Computed values

formula  space group  case  method  remark  result  measured
Cu2CdO4  I41/a  +3% biaxial strain in the (001) plane  MACE-MPA-0 (machine-learned potential)  -  energy relative to the unstrained cell 9.882 meV/atom; mean in-plane stress, positive in tension 4.309 GPa  -
LaSeI  #62  -  r²SCAN  -  energy of formation -2.08 eV per atom  -
AgNa5As2S8  #6  under uniaxial strain of +0.75% in the [010] direction  HSE06  -  theoretical smallest direct gap 2.965 eV  -
Tl2WBr6  Fm-3m  -2% biaxial strain in the (111) plane  r2SCAN+SOC  -  volume 30.0 Å³ per atom  -
Mo2FeB2  P4/mbm  +2.4% biaxial strain in the (110) plane  PBEsol  -  volume 10.5 Å³ per atom  unstrained Mo2FeB2 (P4/mbm): volume 10.60 Å³/atom (diffraction)
RuMo15  #221  -  r²SCAN  -  volume 15.6 Å³ per atom  -
Pu  Fddd  +1.2% biaxial strain in the (010) plane  PBEsol  -  lowest optical phonon at the zone centre (negative if imaginary) 141.2 cm⁻¹  -
GaAl4As4Sb  Imm2  +1.5% biaxial strain in the (001) plane, other dimensions held  LC-ωPBE  doubtful: the k-mesh, or the interpolation on it, may be too coarse  theoretical smallest direct gap 7.168 eV  -